Computed values

Compound & Symmetry & System & Method & Volume [Å³/atom] & expt. \\
\hline
MgHg2 & I4/mmm & - & GGA-PBE & 23 & volume = 21.60 Å³/atom (diffraction) \\
Cu2MnAl Heusler alloy & Fm-3m & - & r²SCAN & 13 & volume = 13.17 Å³/atom (diffraction) \\
W₂B₄H & #156 & no spin & r²SCAN & 8 & - \\
niobium platinum silicide (NbPt₅Si) & #123 & - & GGA-PBEsol & 15 & - \\
Cu₂Al₂SeS₃ & #6 & - & HSE06+D3 & 19 & - \\
calcium palladium hydride (CaPdH) & #63 & - & r²SCAN & 16 & - \\
Rb2Zr11NbTe8 & Cmmm & - & r²SCAN & 30 & - \\
Mn5Si3-type Y₅Si₃ & - & - & GGA-PBE & 25 & - \\
lanthanum aluminum nitride (LaAlN₂) & #152 & - & r²SCAN+rVV10 & 15 & - \\
lutetium nickel boride (Lu₃Ni₇B₂) & #194 & - & r²SCAN & 13 & - \\
rubidium potassium bismuth oxide (RbKBi₂O₆) & #5 & - & r²SCAN & 18 & - \\
strontium bismuth oxide (SrBi₂O₆) & #162 & - & r²SCAN+rVV10 & 16 & volume = 15.77 Å³/atom (diffraction) \\
intermetallic BaAu₂ & #191 & - & r²SCAN & 28 & volume = 27.44 Å³/atom (diffraction) \\
potassium nickel selenide (KNi₄Se₂) & #65 & - & GGA-PBE & 17 & - \\
gallium phosphide & - & - & HSE & 20 & volume = 20.24 Å³/atom (diffraction) \\
intermetallic Th₇Rh₃ & #186 & - & r²SCAN & 27 & volume = 27.40 Å³/atom (diffraction) \\